Computed values

[PBEsol] Ge₂SbPO (Cm, no. 8), (100) plane strained biaxially by -0.75%: unit cell dimension a = 6.337 Å, b = 11.00 Å, c = 12.36 Å, theoretical density = 4.842 g/cm3, average nearest-neighbor distance ⟨d_NN⟩ = 2.097 Å, smallest first-neighbour distance of phosphorus = 2.355 Å
[PBEsol] Bi₃SbSe₂Te₄, nanosheet, both in-plane lattice constants changed by +0.75%: computed VBM–CBM gap = 0.81 eV
[SevenNet-l3i5 (machine-learned potential)] ZrTiO4 (I-4m2), +1% uniaxial strain along [110]: lowest Γ-point phonon frequency excluding acoustic modes (imaginary reported as negative) = -172.7 cm⁻¹
[r2SCAN] double perovskite Cs₂AgInF₆ (Fm3̄m, no. 225), ε = +3% along [001], all other strain components zero: strain energy = 2.356 meV atom⁻¹, longitudinal stress in uniaxial tension (+) or compression (−) = 1.723 GPa
[PET-OMat-S (machine-learned potential)] YMn₂Sb₂ (P3̄m1, no. 164): lowest Γ-point phonon frequency excluding acoustic modes (imaginary reported as negative) = 60.67 cm⁻¹
[r2SCAN] TiSi (Cmmm), +3.38% shear strain between [010] and [001]: density of electronic states g(E) within roughly 0.2 eV on either side of the Fermi level = 0.520 states/eV per atom, average Fermi velocity = 4.666 10⁵ m/s, strain energy = 0.672 meV atom⁻¹, shearing stress (τ) = 0.376 GPa
[PBEsol] AcCl₃ (P6₃/m, no. 176) (remark: doubtful): hole effective mass (harmonic mean over directions) = 1.666 m₀
[MACE-MPA-0 (machine-learned potential)] Zr3TiS8 (Pmm2): average volume per atom = 24.9 Å³/atom
[PBEsol] SrTl (Pm3̄m, no. 221), (001) plane strained biaxially by +2.4%: average volume per atom = 33.6 Å³/atom [measured: unstrained SrTl (Pm-3m): volume 32.58 Å³/atom (diffraction)]
[PBEsol] ReMoSe4, sheet: electron work function = 4.36 eV
[LDA] LaLi (Pm-3m) (remark: without LO-TO splitting): ω_max(Γ) = 320 cm⁻¹
[r2SCAN] Li₃CoAs₂O₈ (P2₁/c, no. 14): largest local spin magnetic moment μ_spin = 1.880 μ_B
[MACE-MPA-0 (machine-learned potential)] InB₅As₆ (Cm, no. 8): average volume per atom = 15.8 Å³/atom
[PBE0@PBE] ordered Si₀.₅Sn₀.₅ (C2/c, no. 15): computed minimum direct energy gap = 1.482 eV
[HSE06] Sc₂AlN₃ (Immm, no. 71): computed VBM–CBM gap = 1.61 eV
[PET-OMat-S (machine-learned potential)] GaTaCGe (P3m1, no. 156) (remark: without LO-TO splitting): ω_max(Γ) = 815 cm⁻¹
[HSE06@PBE] HfSi3O8 (P2/m): computed minimum direct energy gap = 3.654 eV
[LDA] Pt2ZnCoO4 (P2/m): computed VBM–CBM gap = 0.00 eV
[PBEsol] Ba₂TiSnO₆ (P4/mmm, no. 123): average volume per atom = 13.4 Å³/atom
[HSE06@PBE] Sn₃S₅Se (P3m1, no. 156): computed VBM–CBM gap = 1.44 eV
[EAM (force field)] FePtNi₆ (Pmm2, no. 25), +1.5% equibiaxial strain in (001), other strain components zero: strain energy = 5.883 meV atom⁻¹, mean in-plane stress σ_∥ (positive = tensile) = 5.417 GPa
[PBEsol] LuAgAs₄O₁₂ (P1̄, no. 2): theoretical density = 5.090 g/cm3, average nearest-neighbor distance ⟨d_NN⟩ = 1.747 Å, unit cell dimension a = 5.572 Å, b = 6.561 Å, c = 7.555 Å, average distance from the As site to its 5 nearest neighbors = 1.824 Å
[MACE-MPA-0 (machine-learned potential)] WB₄ (Immm, no. 71), (001) plane strained biaxially by -0.75%: average volume per atom = 8.6 Å³/atom [measured: unstrained WB4 (P63/mmc): volume 7.42 Å³/atom (diffraction)]
[PET-OMat-S (machine-learned potential)] YSc2N3 (P-3m1): G_H = 133.8 GPa, E_Hill = 320.8 GPa, C11 = 355.8 GPa, C12 = 92.82 GPa, C13 = 80.77 GPa, C33 = 373.5 GPa